[r2SCAN+rVV10] K3LiCe3S8 (space group R-3m): formation energy from the elements = -1.81 eV/atom
[r2SCAN+rVV10 shifted to the HSE06 gap] NiCoP2S6 (space group No. 5): absorption threshold for vertical transitions at α = 1 μm⁻¹ = 2.94 eV, calculated onset energy in excess of the band gap E_g = 0.07 eV, absorption threshold for vertical transitions at α = 10 μm⁻¹ = 3.50 eV, direct contribution to the absorption coefficient at 589 nm = 0.00 per μm, ideal PCE at 0.5 μm absorber thickness (direct transitions only) = 5.2 %
[r2SCAN+U+rVV10] rubidium thallium iron bromide RbTlFe2Br8 (space group No. 2): mean atomic spin moment of iron including its induced spin density = 5 Bohr magnetons
[r2SCAN] Ba2Ag3ZnIn4 intermetallic (space group No. 115): absorptive part of the interband relative permittivity at 3 eV = 6.8, absorptive part of the interband relative permittivity at 5 eV = 4.6
[r2SCAN with spin–orbit coupling] AgZn2GaO4 (space group I-42m): spin-orbit-induced spin splitting in the valence band = 45 meV, conduction-electron spin splitting = 0.00 meV
[r2SCAN] calcium palladium fluoride CaPdF4 (space group No. 14): mean Bader effective charge Q_B of Ca = 1.70 e, mean Bader effective charge Q_B of Pd = 1.32 e, mean Bader effective charge Q_B of F = -0.76 e
[r2SCAN] CaAu6Zn6 (space group P6/mmm): density of states at the Fermi level with spin-orbit coupling = 0.28 per eV per atom
[r2SCAN+rVV10] Tl4AsI7 (space group C2/m): mean Bader effective charge Q_B of Tl = 0.63 e, mean Bader effective charge Q_B of As = 0.60 e, mean Bader effective charge Q_B of I = -0.45 e
[r2SCAN] lutetium copper tungsten oxide LuCuW2O8 (space group No. 13): d_NN(W–O) = 1.79 angstrom, d_NN(Cu–O) = 2.06 angstrom, d_NN(Lu–O) = 2.18 angstrom
[r2SCAN] SrMg6Cu6 intermetallic (space group No. 71): unscreened Drude plasma energy = 5.44 eV, minimum unscreened ħω_p over polarizations = 5.25 eV, lowest plasmon frequency = 10.92 eV, −ε_1/ε_2 at 633 nm = 2.5, α_s (opaque sample) = 19 %, T_lum (film thickness 10 nm) = 43 %
[r2SCAN] Ti8CuSb2 (space group C2/m), 121Sb Mössbauer spectrum: Sb isomer shift δ (vs. InSb) = 2.37 mm/s, Sb quadrupole interaction eQV_zz = 1.84 mm/s, V_zz at the Sb nucleus = -4.19 ×10²¹ V/m², antimony electric field gradient (EFG) asymmetry parameter = 0.95
[HSE06] strontium yttrium niobium oxide Sr2YNbO6 (space group No. 225): calculated minimum direct band gap = 4.53 eV, calculated band gap in the presence of spin-orbit coupling = 4.50 eV; vs measured: Sr2YNbO6 (P21/c): band gap 3.9 eV (powder, diffuse reflectance)